Simulation summary

At the r²SCAN level, Tl₂Mn₅Se₆ (F222, orthorhombic) shows a calculated bandgap of 1.36 eV.
According to r2SCAN, harmonic, NaInTe₂ (I4/mcm, tetragonal) (element: Na) has a min. optical phonon freq. at Γ (DFT-r2SCAN, neg. if imag.) of 35 cm^-1, a highest Γ-point phonon frequency without LO-TO splitting (r2SCAN) of 191 cm^-1, a lowest r2SCAN vibrational frequency among modes that double the unit cell (negative for an imaginary mode) of 23 cm^-1, a largest imaginary phonon frequency (r2SCAN, given as negative, 0 if none) of 0 cm^-1, an upper limit of the r2SCAN phonon spectrum of 197 cm^-1 and a r2SCAN phonon frequency averaged over all modes of 92 cm^-1.
At the r2SCAN+rVV10 level, TlI₃ (Pnma, orthorhombic) shows a formation energy per atom of -0.38 eV per atom.
At the r²SCAN level, CaAu5In (I-4m2) shows a mass density of 13.47 g/cm³, a signed distance to the hull of all other phases (positive above) of -19 meV per atom, an E_coh of 3.55 eV per atom and a DOS at E_F of 0.30 per eV per atom.
At the r²SCAN level, La3Pd4Zn4 (Immm) shows a formation energy per atom of -0.72 eV per atom.
According to PBE0, boehmite (AlO(OH)) (Cmc2₁, orthorhombic) has a volume per atom of 8.0 Å^3/atom. When AlO(OH) (Cmc21) is measured, the volume is 8.16 Å³/atom (diffraction).
According to r2SCAN+U, NiMnF₈ (Imm2, orthorhombic) has a mass density of 3.99 g/cm³ and a signed distance to the hull of all other phases (positive above) of 45 meV per atom.
At the r²SCAN level, AlAsO3 (R-3) shows a mass density of 3.81 g/cm³, a signed distance to the hull of all other phases (positive above) of -2 meV per atom and an E_coh of 5.29 eV per atom.
At the r²SCAN level, HfTa₄C₄N (I4/m, tetragonal) shows a calculated bandgap of 0.00 eV.
At the HSE level, Pb₅S₄Br₂ (C2/m, monoclinic) shows a calculated bandgap of 1.48 eV.
According to r²SCAN, Ti₃RuH₈ (Pm3̄m, cubic) has a bulk modulus B_0 of 163 GPa.
At the HSE level, CsPb (C2/c, monoclinic) shows a calculated bandgap of 1.00 eV.
At the GGA-PBE level, KCuS (Pnma, orthorhombic) shows a mass density of 2.35 g/cm³, a signed distance to the hull of all other phases (positive above) of 11 meV per atom and an E_coh of 3.25 eV per atom.
At the r2SCAN+rVV10 level, defect chalcopyrite HgAl₂Te₄ shows a formation energy per atom of -0.46 eV per atom.
According to r2SCAN+rVV10, BiCoSe₂S (Pnma, orthorhombic) has a volume per atom of 20.9 Å^3/atom.
According to rev-vdW-DF2, NbTe3 (P21/m) has a mass density of 7.25 g/cm³, a signed distance to the hull of all other phases (positive above) of 58 meV per atom and a DOS at E_F of 0.41 per eV per atom.
According to optB86b-vdW, BaAc₂Bi₂S (P3̄m1, trigonal) has a mass density of 7.72 g/cm³, a signed distance to the hull of all other phases (positive above) of 79 meV per atom and a DOS at E_F of 0.24 per eV per atom.
According to r²SCAN, Gd₃BiO₃ (C2/m, monoclinic) has a formation energy per atom of -2.96 eV per atom.
At the r²SCAN level, Rh2Sn (P63/mmc) shows a volume per atom of 15.8 Å^3/atom. In the lab, Rh2Sn (Pnma) shows a volume of 15.94 Å³/atom (diffraction).
At the r²SCAN level, Zr₅GaAl₃ (P6₃/mcm, hexagonal) shows a formation energy per atom of -0.49 eV per atom.
According to rev-vdW-DF2, ordered KSn₀.₅Ge₀.₅F₃ (R3, rhombohedral) has a volume per atom of 22.3 Å^3/atom.
According to r2SCAN+rVV10, Hg3AsS4Cl (R3m) has a net magnetic moment μ of 0.00 Bohr magnetons per atom.
According to r²SCAN, BaSrSn4As4 (P-6m2) (no spin) has a formation energy per atom of -0.60 eV per atom.
According to r2SCAN+rVV10, LiFeSe2 (Pc) has a net magnetic moment μ of 0.00 Bohr magnetons per atom.